Computed values

Q: What does revTPSS give for chalcopyrite-type zinc germanium phosphide?
A: The formation energy is -0.15 eV per atom.
Experiment gives it a formation enthalpy of -96.7 kJ/mol.

Q: What does vdW-DF3-opt2 give for Sc5Sn3 (P63/mcm)?
A: The formation energy is -0.72 eV per atom.

Q: What does rVV10 give for stannite copper cadmium tin selenide (I-42m)?
A: The formation energy is -0.34 eV per atom.

Task: estimate the PET-OMATPES (a learned potential that was trained on r2SCAN), at its own relaxed structure and not DFT's result for 2H-tin disulfide.
Answer: formation energy -0.48 eV per atom
Measurements on it find a formation enthalpy of -153.6 kJ/mol, or -0.5307 eV/atom (hexagonal, 298.15 K).

Task: estimate the PBE0 result for B2 LaMg.
Answer: formation energy -0.18 eV per atom
As measured, it has a formation enthalpy of -17.991 kJ/mol (298 K).

Q: What does r2SCAN+rVV10, corrected for spin-orbit coupling give for TlAgTe2 (I-4m2)?
A: The formation energy is -0.01 eV per atom.
Experimentally, it has a formation enthalpy of -71.51 kJ/mol (298 K, EMF).

Q: What does BEEF-vdW, with its ensemble's spread give for K2O2 (potassium peroxide) (Cmce)?
A: The formation energy is -1.10 eV per atom.
Measurements on it find a formation enthalpy of -494.1 kJ/mol, or -1.28 eV/atom (298.15 K).

Task: estimate the LAK result for zinc-blende cadmium sulfide (F-43m).
Answer: formation energy -0.93 eV per atom
Experimentally, CdS (F-43m) has a formation enthalpy of -148 kJ/mol (give or take 0.022, at 298 K, by oxide melt solution calorimetry).